| Formula | Symmetry | System | Functional | Volume per atom [Å^3/atom] | lab value |
|---|---|---|---|---|---|
| monoclinic indium digermanate | - | pressure: 1.5 GPa | PBEsol | 12.9 | In2Ge2O7 (C2/m) at ambient pressure: volume 12.54 Å³/atom (diffraction) |
| CdZn₃Se₃Te | Cm | -3.6% axial strain in the [010] direction | MACE-MPA-0 (machine-learned potential) | 26.4 | - |
| BaPd₂CTe | P4mm | -2% biaxial strain parallel to (001) | PBEsol | 20.3 | - |
| cubic barium metatitanate | Pm3̄m | input space group Pmmm, No. 47 | PBE+U | 13.2 | volume 13.14 Å³/atom (298 K, diffraction) |
| intermetallic LaNi₃ | R3̄m | +1% biaxial strain parallel to (0001) | PBEsol | 14.8 | unstrained LaNi3 (R-3m): volume 15.56 Å³/atom (diffraction) |
| intermetallic ScY₂Zn₈In | Pmm2 | - | PET-MAD-S 1.6 (machine-learned potential) | 18.5 | - |
| ZnSnO₃ (zinc tin trioxide) | C2/m | -0.8% biaxial strain parallel to (100) | PET-OMat-S (machine-learned potential) | 12.7 | - |
| CaZn₃O₄ (calcium zinc oxide) | Cm | - | PBEsol | 13.0 | - |
| MgZn₂O₃ (magnesium zinc oxide) | P3m1 | -1.2% biaxial strain parallel to (0001) | PBEsol | 11.7 | - |
| Sc2AlInN4 | Pmm2 | -1.6% biaxial strain in the (001) plane | PBEsol | 10.7 | - |
| In3AsSb2 | I-4m2 | - | PBEsol | 32.5 | - |
| GeSnSSe | R3m | - | LDA | 22.3 | - |